Relaxed structures from a DFT study of Ti on C's site in Si2CN4 (Aea2)

They can include metastable forms and reference structures, such as a clean host or a free molecule. Learned potentials proposed many of the starting structures, and made any amorphous part.

A periodic cell (C23N96Si48Ti, charge +2), relaxed in r2SCAN:
168
Lattice="0 -13.9259 0 0 0 -14.5487 10.9346 -6.963 -7.2743" pbc="T T T"
N 10.276 -17.493 -21.084
Si 7.621 -18.126 -19.394
Si 10.415 -16.926 -19.447
N 10.813 -15.265 -19.372
Si 8.757 -9.838 -19.433
N 8.521 -8.174 -19.292
C 8.207 -7.011 -19.229
N 7.901 -5.847 -19.122
N 8.9 -17.2 -18.67
N 10.243 -10.274 -18.656
N 7.504 -10.709 -18.646
Si 8.736 -16.726 -17.015
Si 7.685 -11.059 -16.97
Si 10.418 -9.776 -17.005
Si 4.929 -9.721 -16.972
Si 5.97 -4.087 -16.96
N 8.394 -15.074 -16.874
N 10.834 -8.142 -16.905
C 8.219 -13.882 -16.805
N 8.044 -12.691 -16.688
C 5.377 -6.891 -16.681
N 5.574 -5.701 -16.651
N 5.159 -8.079 -16.641
N 7.486 -17.63 -16.221
N 10.239 -17.081 -16.235
N 6.174 -10.657 -16.227
N 3.432 -10.219 -16.219
N 8.906 -10.08 -16.231
N 4.744 -3.078 -16.229
Si 10.393 -16.691 -14.561
Si 4.869 -16.616 -14.565
Si 6.04 -11.001 -14.555
Si 3.269 -9.839 -14.553
Si 8.762 -9.688 -14.555
Si 2.249 -4.276 -14.579
Si 7.633 -17.976 -14.541
Si 0.657 -11.417 -14.546
N 10.741 -15.059 -14.328
N 4.864 -14.927 -14.302
Ti 1.91 -14.739 -14.272
C 5.331 -13.796 -14.329
N 1.033 -13.149 -14.337
N 5.696 -12.657 -14.301
N 2.753 -8.245 -14.303
N 8.424 -8.045 -14.329
C 2.759 -7.043 -14.304
C 8.152 -6.87 -14.308
N 2.773 -5.832 -14.245
N 7.871 -5.696 -14.231
N 0.344 -1.673 -14.167
N 6.121 -17.498 -13.802
N 8.885 -17.056 -13.789
N 7.536 -10.651 -13.797
N 4.793 -10.08 -13.799
N 10.261 -10.075 -13.791
N 0.705 -4.02 -13.793
N 3.309 -3.1 -13.845
N 2.117 -10.871 -13.749
N 2.666 -15.024 -12.239
Si 8.748 -16.721 -12.1
Si 7.669 -11.063 -12.129
Si 10.421 -9.775 -12.102
Si 4.96 -9.659 -12.131
Si 0.549 -4.279 -12.064
Si 5.954 -4.006 -12.14
Si 3.212 -2.782 -12.134
Si 2.269 -11.062 -12.032
C 0.083 -7.121 -11.98
C 5.412 -6.818 -11.952
C 8.217 -13.895 -11.879
C 2.732 -13.843 -11.861
N 7.97 -12.713 -11.898
N 5.336 -8.023 -11.934
N 5.471 -5.612 -11.927
N 8.46 -15.077 -11.805
N 10.838 -8.173 -11.763
N 0.309 -5.935 -11.836
N 2.763 -12.679 -11.605
N 7.474 -17.656 -11.379
N 10.242 -17.188 -11.361
N 4.739 -16.93 -11.391
N 6.159 -10.646 -11.385
N 8.9 -10.13 -11.366
N 3.439 -10.01 -11.365
N 2.041 -3.749 -11.358
N 0.719 -10.827 -11.346
Si 7.622 -18.126 -9.725
Si 10.441 -16.923 -9.673
Si 4.938 -16.653 -9.685
Si 5.977 -11.036 -9.718
Si 8.749 -9.831 -9.682
Si 3.276 -9.682 -9.67
Si 2.225 -4.073 -9.66
Si 0.543 -11.106 -9.649
C 0.041 -13.916 -9.492
C 5.441 -13.843 -9.472
N 5.52 -12.643 -9.489
C 8.201 -7.028 -9.461
N 7.865 -5.872 -9.549
N 5.344 -15.044 -9.407
N 2.881 -8.073 -9.378
C 2.768 -6.874 -9.421
N 2.657 -5.676 -9.409
N 10.9 -15.321 -9.346
N 0.197 -12.729 -9.318
N 8.54 -8.184 -9.32
N 6.132 -17.672 -8.96
N 7.5 -10.777 -8.954
N 2.067 -10.686 -8.953
N 10.236 -10.363 -8.966
N 8.916 -17.273 -8.949
N 4.8 -10.04 -8.949
N 0.697 -3.748 -8.939
N 3.414 -3.055 -8.945
Si 8.788 -16.913 -7.279
Si 7.625 -11.239 -7.297
Si 2.229 -11.022 -7.273
Si 10.388 -10.056 -7.305
Si 4.975 -9.727 -7.263
Si 0.539 -4.092 -7.258
Si 5.951 -4.111 -7.277
Si 3.264 -2.718 -7.257
C 8.266 -14.071 -7.081
N 7.946 -12.902 -7.099
N 8.599 -15.235 -7.02
N 2.886 -15.028 -6.975
C 2.757 -13.83 -7.009
N 2.632 -12.633 -6.981
C 0 -6.906 -7.039
C 5.461 -6.925 -7.023
N 0.194 -5.718 -6.966
N 5.494 -5.72 -7.046
N 5.428 -8.131 -6.94
N 7.486 -17.756 -6.525
N 6.144 -10.78 -6.53
N 0.695 -10.684 -6.548
N 8.894 -10.312 -6.54
N 3.436 -10.034 -6.533
N 2.057 -3.71 -6.527
N 4.777 -3.094 -6.506
Si 0.548 -11.109 -4.894
Si 3.265 -9.69 -4.86
Si 2.225 -4.092 -4.863
Si 4.927 -16.669 -4.824
Si 5.984 -11.062 -4.837
N 0.274 -12.76 -4.679
C 0.076 -13.947 -4.618
N 2.849 -8.082 -4.567
C 2.793 -6.878 -4.612
N 2.746 -5.672 -4.588
N 5.317 -15.062 -4.492
C 5.455 -13.865 -4.548
N 5.585 -12.669 -4.517
N 6.125 -17.68 -4.09
N 2.051 -10.692 -4.131
N 4.782 -10.051 -4.104
N 0.685 -3.848 -4.116
N 3.371 -3.038 -4.081
N 2.776 -12.811 -2.494
Si 2.249 -11.148 -2.504
Si 0.542 -4.315 -2.474
Si 3.197 -2.818 -2.397
C 2.713 -13.965 -2.218
C 0.104 -7.163 -2.189
N 0.266 -5.966 -2.24
N 2.631 -15.145 -1.803
N 0.73 -11.003 -1.682
N 2.047 -3.899 -1.691

A periodic cell (C23N96Si48Ti, charge -2), relaxed in r2SCAN with forces of up to 0.17 eV/Å left:
168
Lattice="0 -13.9259 0 0 0 -14.5487 10.9346 -6.963 -7.2743" pbc="T T T"
N 10.233 -16.966 -21.105
Ti 10.455 -7.12 -20.464
C 8.553 -6.775 -19.639
Si 7.623 -18.247 -19.399
Si 10.334 -16.741 -19.41
Si 8.799 -9.681 -19.444
N 8.853 -8.031 -19.241
C 10.897 -13.941 -19.114
N 7.705 -5.968 -19.062
N 10.54 -15.09 -19.042
N 8.861 -17.236 -18.652
N 7.514 -10.615 -18.663
N 10.269 -10.224 -18.65
Si 8.693 -16.787 -17.004
Si 7.686 -11.08 -17.021
Si 4.954 -9.759 -17.006
Si 10.418 -9.796 -17.003
Si 5.962 -4.149 -16.979
N 8.303 -15.14 -16.781
C 8.184 -13.937 -16.829
N 8.062 -12.733 -16.825
N 5.39 -8.142 -16.81
C 5.458 -6.939 -16.761
N 10.835 -8.17 -16.729
N 5.495 -5.739 -16.628
N 6.167 -10.738 -16.251
N 7.479 -17.726 -16.211
N 10.207 -17.131 -16.218
N 8.914 -10.157 -16.229
N 3.435 -10.079 -16.244
N 4.769 -3.137 -16.232
Si 4.93 -16.697 -14.564
Si 6.005 -11.073 -14.575
Si 8.755 -9.798 -14.56
Si 3.314 -9.675 -14.572
Si 2.204 -4.068 -14.555
Si 7.631 -18.086 -14.542
Si 10.372 -16.776 -14.546
Si 0.546 -11.116 -14.434
N 3.099 -8.018 -14.375
C 2.891 -6.834 -14.35
N 5.374 -15.087 -14.296
N 10.735 -15.142 -14.289
C 10.933 -13.953 -14.327
C 5.481 -13.887 -14.331
N 5.603 -12.689 -14.3
N 8.401 -8.167 -14.285
C 8.185 -6.981 -14.305
N 7.972 -5.794 -14.257
N 2.721 -5.647 -14.264
N 6.122 -17.694 -13.799
N 8.866 -17.137 -13.784
N 7.528 -10.765 -13.823
N 2.076 -10.529 -13.794
N 10.265 -10.172 -13.81
N 4.819 -10.085 -13.815
N 0.679 -3.836 -13.82
N 3.402 -3.053 -13.815
N 0.33 -12.539 -13.677
Si 2.185 -11.021 -12.164
Si 8.724 -16.796 -12.101
Si 7.647 -11.14 -12.15
Si 10.412 -9.848 -12.124
Si 4.939 -9.746 -12.131
Si 0.559 -4.18 -12.15
Si 5.953 -4.112 -12.125
Si 3.247 -2.722 -12.133
N 2.811 -15.029 -11.858
C 8.169 -13.975 -11.896
C 2.76 -13.816 -11.882
N 7.946 -12.789 -11.907
N 5.358 -8.127 -11.851
C 5.434 -6.924 -11.88
N 8.389 -15.159 -11.829
N 2.704 -12.615 -11.823
N 10.779 -8.221 -11.846
N 0.321 -5.825 -11.838
N 5.508 -5.719 -11.846
N 7.483 -17.746 -11.376
N 10.227 -17.191 -11.352
N 6.145 -10.737 -11.392
N 0.706 -10.62 -11.359
N 8.892 -10.226 -11.407
N 3.423 -10.066 -11.377
N 2.065 -3.736 -11.393
N 4.775 -3.083 -11.386
Si 7.642 -18.145 -9.7
Si 10.398 -16.851 -9.66
Si 4.942 -16.721 -9.694
Si 0.52 -11.08 -9.728
Si 5.961 -11.09 -9.715
Si 8.733 -9.877 -9.724
Si 3.244 -9.75 -9.703
Si 2.218 -4.117 -9.725
C 0.027 -13.933 -9.516
C 5.432 -13.907 -9.464
N 0.179 -12.735 -9.536
N 5.525 -12.707 -9.483
N 8.371 -8.235 -9.543
C 8.176 -7.048 -9.519
C 2.742 -6.934 -9.463
N 7.951 -5.86 -9.474
N 2.636 -5.734 -9.471
N 10.745 -15.212 -9.417
N 5.331 -15.107 -9.384
N 2.852 -8.133 -9.389
N 6.134 -17.726 -8.963
N 7.473 -10.785 -8.967
N 2.028 -10.732 -8.951
N 10.191 -10.368 -8.984
N 4.759 -10.111 -8.952
N 0.704 -3.795 -8.961
N 3.419 -3.143 -8.96
N 8.872 -17.204 -8.948
Si 8.691 -16.798 -7.277
Si 7.651 -11.153 -7.285
Si 2.183 -11.102 -7.281
Si 4.92 -9.782 -7.267
Si 10.375 -9.806 -7.332
N 10.694 -8.209 -7.303
Si 0.551 -4.165 -7.293
Si 5.981 -4.161 -7.28
Si 3.27 -2.813 -7.279
N 8.141 -15.203 -7.111
C 8.053 -14.002 -7.113
N 7.933 -12.804 -7.07
N 5.49 -5.766 -7.079
N 2.867 -15.12 -7.008
C 2.712 -13.926 -7.046
N 2.553 -12.731 -7.027
N 5.289 -8.164 -6.959
C 5.404 -6.965 -7.039
N 0.196 -5.801 -7.03
N 7.498 -17.798 -6.531
N 0.666 -10.769 -6.517
N 6.13 -10.769 -6.546
N 8.879 -10.257 -6.531
N 3.397 -10.145 -6.523
N 2.06 -3.798 -6.541
N 4.785 -3.154 -6.532
Si 4.942 -16.723 -4.852
Si 6.031 -11.072 -4.859
Si 2.229 -4.158 -4.865
Si 0.532 -11.155 -4.837
Si 3.243 -9.804 -4.842
N 5.269 -15.081 -4.604
C 5.505 -13.898 -4.608
N 0.205 -12.8 -4.619
N 5.742 -12.716 -4.554
N 2.852 -8.176 -4.584
C 2.763 -6.974 -4.63
N 2.674 -5.771 -4.623
C 0.021 -0.066 -4.616
N 6.133 -17.696 -4.095
N 2.033 -10.769 -4.077
N 4.766 -10.159 -4.118
N 0.699 -3.862 -4.123
N 3.409 -3.148 -4.119
Si 2.21 -11.104 -2.381
Si 0.552 -4.234 -2.441
Si 3.252 -2.795 -2.44
N 2.9 -15.098 -2.178
C 2.775 -13.901 -2.179
C 0.081 -7.075 -2.21
N 0.376 -5.905 -2.23
N 2.698 -12.7 -2.146
N 2.04 -3.762 -1.693
N 0.688 -10.827 -1.628

A periodic cell (C23N96Si48Ti, charge -4), relaxed in r2SCAN with forces of up to 0.29 eV/Å left:
168
Lattice="0 -13.9259 0 0 0 -14.5487 10.9346 -6.963 -7.2743" pbc="T T T"
N 10.24 -16.936 -21.09
Si 7.651 -18.118 -19.4
Si 10.383 -16.734 -19.406
Si 8.788 -9.818 -19.445
N 8.42 -8.19 -19.177
C 8.21 -7.004 -19.188
N 7.949 -5.828 -19.112
N 10.608 -15.099 -19.006
N 7.527 -10.736 -18.659
N 10.264 -10.229 -18.657
N 8.871 -17.161 -18.65
Si 8.719 -16.782 -16.985
Si 7.688 -11.118 -16.994
Si 4.941 -9.8 -16.971
Si 10.425 -9.796 -17.007
Si 5.965 -4.142 -16.968
C 8.201 -13.952 -16.766
N 8.078 -12.751 -16.757
N 10.744 -8.153 -16.761
C 5.508 -6.98 -16.757
N 8.33 -15.15 -16.716
N 5.404 -8.182 -16.744
N 5.632 -5.783 -16.714
N 7.5 -17.736 -16.225
N 10.232 -17.127 -16.225
N 6.18 -10.765 -16.232
N 8.913 -10.164 -16.231
N 3.436 -10.097 -16.237
N 4.775 -3.179 -16.224
Si 10.381 -16.756 -14.556
Si 4.898 -16.734 -14.556
Si 6.009 -11.122 -14.553
Si 3.271 -9.764 -14.559
Si 8.75 -9.793 -14.56
Si 2.243 -4.155 -14.562
Si 7.632 -18.075 -14.547
Si 0.506 -11.089 -14.542
C 2.95 -6.913 -14.374
N 2.916 -5.709 -14.409
N 5.385 -15.135 -14.286
N 10.718 -15.107 -14.317
Ti 1.268 -13.99 -14.254
C 5.52 -13.941 -14.313
C 10.924 -13.919 -14.335
N 5.726 -12.753 -14.276
N 8.384 -8.161 -14.314
N 3.035 -8.111 -14.283
C 8.197 -6.97 -14.324
N 8.012 -5.78 -14.277
N 0.063 -12.618 -14.247
N 0.201 -1.502 -14.092
N 6.125 -17.72 -13.8
N 8.868 -17.119 -13.805
N 7.531 -10.744 -13.8
N 2.032 -10.618 -13.793
N 4.798 -10.157 -13.81
N 10.261 -10.141 -13.797
N 0.678 -4.151 -13.824
N 3.394 -3.118 -13.798
C 2.5 -13.881 -12.375
Si 2.207 -11.166 -12.154
Si 8.708 -16.758 -12.126
Si 7.674 -11.097 -12.119
Si 4.92 -9.785 -12.136
Si 10.412 -9.773 -12.115
Si 0.595 -4.22 -12.117
Si 5.948 -4.123 -12.122
Si 3.221 -2.621 -12.127
C 10.924 -20.87 -11.896
N 8.302 -15.125 -11.921
C 8.176 -13.927 -11.908
N 5.377 -8.161 -11.903
N 10.755 -8.14 -11.876
C 5.474 -6.958 -11.905
N 2.975 -14.972 -11.761
N 2.645 -12.704 -11.752
N 8.057 -12.727 -11.846
N 5.588 -5.758 -11.847
C 0.001 -6.977 -11.708
N 0.312 -5.815 -11.59
N 7.491 -17.725 -11.382
N 10.223 -17.087 -11.378
N 0.69 -10.687 -11.376
N 6.155 -10.743 -11.382
N 3.407 -10.08 -11.39
N 8.896 -10.139 -11.371
N 2.075 -3.741 -11.377
N 4.764 -3.136 -11.384
Si 7.641 -18.1 -9.703
Si 4.929 -16.705 -9.722
Si 10.376 -16.737 -9.687
Si 0.544 -11.104 -9.734
Si 5.982 -11.101 -9.71
Si 3.257 -9.762 -9.725
Si 8.765 -9.814 -9.673
Si 2.229 -4.101 -9.719
N 10.5 -15.061 -9.469
C 0.008 -13.925 -9.504
C 10.882 -13.916 -9.515
C 8.195 -6.995 -9.462
N 7.939 -5.817 -9.469
N 5.382 -15.115 -9.368
C 5.478 -13.917 -9.448
N 0.169 -12.731 -9.429
N 5.623 -12.721 -9.431
N 8.406 -8.181 -9.429
N 2.922 -8.121 -9.411
C 2.77 -6.924 -9.449
N 2.628 -5.726 -9.412
N 6.129 -17.715 -8.958
N 8.863 -17.161 -8.953
N 7.496 -10.749 -8.959
N 4.768 -10.131 -8.952
N 2.027 -10.69 -8.939
N 10.238 -10.251 -8.941
N 0.713 -3.764 -8.941
N 3.432 -3.147 -8.937
Si 8.717 -16.767 -7.28
Si 2.187 -11.076 -7.277
Si 7.668 -11.13 -7.287
Si 4.925 -9.784 -7.274
Si 0.559 -4.129 -7.272
Si 5.987 -4.138 -7.281
Si 3.278 -2.794 -7.269
Si 10.509 -9.883 -7.236
N 8.156 -15.175 -7.094
C 8.071 -13.976 -7.102
N 7.955 -12.776 -7.057
N 2.91 -15.092 -6.997
C 2.731 -13.9 -7.045
N 2.548 -12.709 -7.031
N 5.3 -8.156 -7.016
C 5.443 -6.959 -7.05
N 0.192 -5.767 -7.022
N 5.576 -5.763 -7.025
N 7.508 -17.76 -6.527
N 0.68 -10.718 -6.512
N 6.152 -10.742 -6.533
N 8.914 -10.24 -6.541
N 3.414 -10.13 -6.513
N 2.061 -3.76 -6.515
N 4.78 -3.173 -6.515
Si 6.01 -11.097 -4.853
Si 4.935 -16.726 -4.833
Si 0.536 -11.08 -4.825
Si 3.258 -9.786 -4.822
Si 2.232 -4.098 -4.826
N 5.412 -15.117 -4.662
C 5.511 -13.918 -4.634
N 0.128 -12.712 -4.623
N 5.66 -12.722 -4.584
N 2.928 -8.132 -4.594
C 2.766 -6.937 -4.625
N 2.608 -5.741 -4.611
N 6.14 -17.724 -4.099
N 2.034 -10.723 -4.083
N 4.793 -10.133 -4.108
N 0.7 -3.771 -4.108
N 3.425 -3.122 -4.082
Si 2.21 -11.176 -2.369
Si 0.578 -4.14 -2.423
Si 3.245 -2.641 -2.379
N 3.042 -14.977 -2.17
N 2.636 -12.726 -2.151
N 0.302 -5.801 -2.249
N 0.709 -10.603 -1.676
N 2.064 -3.759 -1.683
C 2.424 -13.93 -1.626

A periodic cell (C23N96Si48Ti, charge -3, atomic moments summing to 0.7 μB), relaxed in r2SCAN with forces of up to 0.10 eV/Å left:
168
Lattice="0 -13.9259 0 0 0 -14.5487 10.9346 -6.963 -7.2743" pbc="T T T"
N 10.263 -17.224 -21.106
N 9.848 -8.781 -20.858
Si 8.913 -9.727 -19.634
Si 10.398 -16.838 -19.457
Si 7.653 -18.17 -19.383
N 10.752 -15.206 -19.179
C 8.14 -7.049 -18.976
N 7.939 -5.846 -19.007
N 8.299 -8.235 -18.845
N 8.887 -17.175 -18.674
N 7.542 -10.674 -18.689
N 10.274 -10.308 -18.621
Si 8.745 -16.72 -17.024
Si 7.703 -11.033 -17.044
Si 10.422 -9.814 -17.014
Si 4.949 -9.747 -16.991
Si 6.001 -4.104 -16.963
N 8.409 -15.075 -16.809
C 8.225 -13.878 -16.808
N 10.838 -8.177 -16.792
N 8.039 -12.689 -16.742
N 5.242 -8.102 -16.722
C 5.448 -6.915 -16.721
N 5.636 -5.724 -16.65
N 7.517 -17.644 -16.23
N 10.248 -17.094 -16.242
N 6.195 -10.674 -16.238
N 3.441 -10.142 -16.249
N 8.926 -10.127 -16.211
N 4.784 -3.131 -16.221
Si 7.673 -18.006 -14.558
Si 10.4 -16.715 -14.57
Si 0.529 -11.347 -14.584
Si 6.034 -11.039 -14.564
Si 3.239 -9.806 -14.569
Si 8.765 -9.737 -14.552
Si 4.927 -16.686 -14.548
Si 2.25 -4.176 -14.545
N 0.235 -12.933 -14.424
C 2.818 -6.974 -14.366
N 2.81 -5.768 -14.365
N 10.789 -15.084 -14.332
N 5.264 -15.049 -14.291
C 5.47 -13.861 -14.33
N 5.682 -12.675 -14.312
N 2.841 -8.179 -14.314
N 8.413 -8.096 -14.307
C 8.226 -6.905 -14.335
N 8.041 -5.713 -14.315
N 6.168 -17.625 -13.812
N 8.893 -17.051 -13.803
N 2.057 -10.785 -13.825
N 7.538 -10.679 -13.79
N 4.786 -10.095 -13.828
N 10.265 -10.103 -13.771
N 0.741 -3.983 -13.775
N 3.427 -3.154 -13.789
Si 2.203 -11.129 -12.162
Si 4.918 -9.728 -12.151
Si 8.713 -16.723 -12.11
Si 7.691 -11.03 -12.104
Si 10.411 -9.756 -12.079
Si 0.591 -4.257 -12.081
Si 5.99 -4.1 -12.144
Si 3.268 -2.806 -12.109
C 5.391 -6.902 -11.954
N 5.479 -5.704 -12.021
N 8.346 -15.078 -11.879
C 2.729 -13.924 -11.874
C 8.192 -13.879 -11.894
N 8.036 -12.682 -11.863
N 5.252 -8.098 -11.866
N 10.867 -8.144 -11.854
C 0.087 -7.07 -11.856
N 2.853 -15.123 -11.835
N 2.636 -12.726 -11.819
N 0.381 -5.906 -11.731
N 7.501 -17.71 -11.392
N 10.238 -17.082 -11.381
N 0.695 -10.789 -11.384
N 6.16 -10.66 -11.409
N 3.408 -10.124 -11.401
N 4.799 -3.115 -11.371
N 8.9 -10.08 -11.328
N 2.102 -3.816 -11.344
Si 5.981 -11.065 -9.752
Si 7.642 -18.275 -9.732
Si 10.377 -16.826 -9.672
Si 4.976 -16.711 -9.689
N 5.468 -12.682 -9.659
Si 0.526 -11.124 -9.713
Si 3.251 -9.766 -9.728
N 7.74 -6.015 -9.745
Si 2.242 -4.125 -9.663
Si 8.749 -9.712 -9.598
C 5.412 -13.881 -9.549
N 2.84 -8.143 -9.464
C 0.022 -0.017 -9.493
N 10.614 -15.163 -9.392
N 5.338 -15.079 -9.399
N 0.147 -12.742 -9.391
C 2.744 -6.94 -9.436
N 2.643 -5.742 -9.339
N 8.708 -8.108 -9.14
N 6.154 -17.715 -8.95
N 8.886 -17.3 -8.965
N 7.48 -10.781 -8.961
N 2.043 -10.742 -8.966
N 4.765 -10.108 -8.976
C 8.466 -6.787 -8.97
N 10.231 -10.341 -8.891
N 0.719 -3.769 -8.924
N 3.446 -3.128 -8.936
Ti 9.941 -7.279 -7.566
N 7.365 -13.129 -7.433
Si 8.746 -16.929 -7.295
Si 7.544 -11.426 -7.335
Si 2.2 -11.069 -7.285
Si 4.952 -9.79 -7.295
Si 5.981 -4.174 -7.287
Si 0.55 -4.101 -7.252
Si 3.294 -2.781 -7.261
C 7.878 -14.208 -7.242
Si 10.227 -10.203 -7.157
C 5.429 -6.972 -7.051
N 8.353 -15.295 -7.02
N 2.926 -15.077 -6.995
C 2.75 -13.886 -7.026
N 2.573 -12.693 -6.996
N 5.35 -8.175 -6.995
C 0.019 -6.926 -7.04
N 5.466 -5.768 -7.031
N 0.188 -5.734 -6.962
N 6.114 -10.804 -6.55
N 3.413 -10.089 -6.553
N 7.502 -17.854 -6.519
N 0.682 -10.716 -6.54
N 2.064 -3.737 -6.505
N 4.804 -3.149 -6.516
N 8.886 -11.025 -6.427
Si 0.525 -11.073 -4.859
Si 3.277 -9.752 -4.872
Si 4.958 -16.708 -4.842
Si 6.052 -11.061 -4.848
Si 2.221 -4.102 -4.831
N 5.33 -15.085 -4.574
C 0.041 -13.906 -4.616
C 5.488 -13.885 -4.588
N 0.178 -12.709 -4.618
N 2.895 -8.12 -4.609
C 2.769 -6.922 -4.632
N 2.645 -5.723 -4.6
N 5.641 -12.693 -4.538
N 6.147 -17.702 -4.093
N 2.049 -10.705 -4.137
N 4.79 -10.101 -4.12
N 0.697 -3.788 -4.08
N 3.43 -3.123 -4.092
Si 2.209 -11.09 -2.461
Si 0.555 -4.211 -2.405
Si 3.257 -2.792 -2.409
N 2.654 -12.717 -2.317
C 2.748 -13.911 -2.225
C 0.015 -7.045 -2.194
N 0.36 -5.887 -2.227
N 2.876 -15.106 -2.107
N 0.725 -10.749 -1.701
N 2.071 -3.8 -1.671

A periodic cell (C23N96Si48Ti, charge -1, atomic moments summing to 0.6 μB), relaxed in r2SCAN with forces of up to 0.31 eV/Å left:
168
Lattice="0 -13.9259 0 0 0 -14.5487 10.9346 -6.963 -7.2743" pbc="T T T"
N 10.663 -19.667 -21.554
N 10.253 -17.007 -21.092
N 8.69 -8.021 -19.753
Si 8.833 -9.777 -19.515
Si 7.63 -18.087 -19.367
Si 10.375 -16.749 -19.417
C 8.274 -6.929 -19.351
N 10.673 -15.128 -19.05
C 10.909 -13.953 -18.976
N 7.893 -5.841 -19.019
N 7.523 -10.51 -18.651
N 10.287 -10.161 -18.672
N 6.135 -17.666 -18.626
N 8.87 -17.147 -18.643
Si 8.712 -16.691 -16.986
Si 7.702 -11.003 -17.002
Si 4.917 -9.767 -16.968
Si 10.438 -9.752 -17.003
N 8.093 -12.647 -16.857
Si 5.982 -4.106 -16.949
C 10.914 -20.836 -16.77
N 8.328 -15.05 -16.781
C 8.21 -13.848 -16.84
N 10.772 -8.106 -16.825
N 5.245 -8.123 -16.719
C 5.442 -6.932 -16.733
N 5.646 -5.744 -16.698
N 7.497 -17.643 -16.214
N 10.223 -17.037 -16.222
N 6.185 -10.69 -16.23
N 3.417 -10.178 -16.226
N 8.926 -10.078 -16.22
N 4.761 -3.151 -16.206
Si 6.036 -11.084 -14.556
Si 7.665 -18.005 -14.541
Si 4.901 -16.723 -14.529
Si 10.382 -16.68 -14.543
Si 0.422 -11.235 -14.542
Si 3.209 -9.878 -14.542
Si 8.762 -9.719 -14.539
Si 2.267 -4.282 -14.547
N 2.893 -5.853 -14.4
N 10.764 -15.055 -14.287
C 5.485 -13.912 -14.321
C 10.929 -13.861 -14.309
N 5.761 -12.738 -14.342
N 8.392 -8.09 -14.302
C 2.839 -7.058 -14.347
C 8.223 -6.896 -14.32
N 8.06 -5.703 -14.289
N 0.165 -1.563 -14.304
N 5.223 -15.087 -14.247
N 2.806 -8.26 -14.239
N 6.151 -17.662 -13.797
N 8.869 -17.027 -13.785
N 2.005 -10.874 -13.816
N 7.537 -10.68 -13.789
N 4.758 -10.188 -13.814
N 10.264 -10.084 -13.773
N 0.723 -4.195 -13.786
N 3.404 -3.218 -13.781
Si 8.7 -16.715 -12.092
Si 2.16 -11.16 -12.132
Si 7.706 -11.038 -12.103
Si 4.913 -9.798 -12.146
Si 10.436 -9.746 -12.085
Si 0.57 -4.257 -12.082
Si 5.991 -4.148 -12.135
Si 3.259 -2.838 -12.111
N 5.573 -5.775 -11.956
C 8.222 -13.873 -11.868
N 5.269 -8.166 -11.882
C 5.429 -6.97 -11.939
N 2.901 -15.147 -11.81
N 8.316 -15.077 -11.832
C 2.698 -13.96 -11.837
N 2.518 -12.769 -11.768
N 8.134 -12.666 -11.849
N 10.893 -8.143 -11.809
N 0.199 -5.814 -11.535
N 7.498 -17.728 -11.371
N 10.222 -17.088 -11.368
N 0.663 -10.736 -11.373
N 6.159 -10.734 -11.397
N 3.4 -10.177 -11.397
N 2.074 -3.829 -11.35
N 4.786 -3.183 -11.368
N 8.894 -10.024 -11.339
Si 7.651 -18.243 -9.713
Si 4.973 -16.755 -9.695
Si 10.362 -16.835 -9.666
Si 0.499 -11.06 -9.695
Si 6.006 -11.093 -9.724
Si 3.25 -9.78 -9.73
N 7.871 -6.001 -9.69
Si 2.229 -4.132 -9.668
Si 8.817 -9.754 -9.612
C 5.513 -13.932 -9.487
N 5.656 -12.734 -9.493
N 2.903 -8.137 -9.505
N 5.375 -15.13 -9.425
N 0.105 -12.678 -9.381
C 2.748 -6.943 -9.448
N 10.588 -15.191 -9.333
N 2.597 -5.75 -9.328
N 2.018 -10.704 -8.952
N 7.494 -10.685 -8.96
N 10.247 -10.456 -8.954
N 4.758 -10.161 -8.97
C 8.447 -6.891 -9
N 6.149 -17.774 -8.942
N 8.87 -17.287 -8.937
N 8.804 -8.137 -8.949
N 0.711 -3.73 -8.938
N 3.446 -3.146 -8.946
Si 8.713 -16.835 -7.284
Si 7.657 -11.182 -7.317
Si 2.179 -11.065 -7.28
Si 10.536 -10.054 -7.288
Si 4.937 -9.792 -7.297
Si 5.98 -4.166 -7.26
Si 0.545 -4.081 -7.262
Si 3.294 -2.771 -7.279
C 8.048 -14.042 -7.166
N 7.889 -12.847 -7.196
N 8.168 -15.239 -7.094
N 5.331 -8.166 -7.056
Ti 9.808 -7.304 -7.145
N 2.924 -15.072 -7.02
C 2.728 -13.883 -7.048
N 2.532 -12.695 -7.018
C 5.423 -6.964 -7.038
N 0.16 -5.705 -6.997
N 5.515 -5.765 -6.948
N 7.513 -17.823 -6.503
N 0.669 -10.689 -6.528
N 6.164 -10.743 -6.536
N 8.958 -10.384 -6.545
N 3.42 -10.121 -6.535
N 2.069 -3.729 -6.533
N 4.803 -3.134 -6.514
Si 0.512 -11.069 -4.855
Si 3.256 -9.766 -4.856
Si 2.231 -4.119 -4.868
Si 4.933 -16.683 -4.836
Si 6.039 -11.034 -4.848
C 2.774 -6.932 -4.655
N 5.28 -15.041 -4.583
C 0.048 -13.903 -4.602
C 5.543 -13.863 -4.587
N 0.153 -12.703 -4.623
N 2.887 -8.134 -4.609
N 2.673 -5.734 -4.65
N 5.819 -12.688 -4.533
N 2.03 -10.719 -4.109
N 4.772 -10.13 -4.103
N 0.702 -3.826 -4.12
N 3.419 -3.135 -4.093
Si 0.587 -4.293 -2.464
Si 2.183 -11.125 -2.434
Si 3.233 -2.824 -2.402
N 0.442 -5.968 -2.329
C 2.704 -13.948 -2.195
N 2.592 -12.75 -2.244
C 0.042 -7.098 -2.216
N 2.845 -15.142 -2.115
N 0.688 -10.783 -1.676
N 2.071 -3.867 -1.672
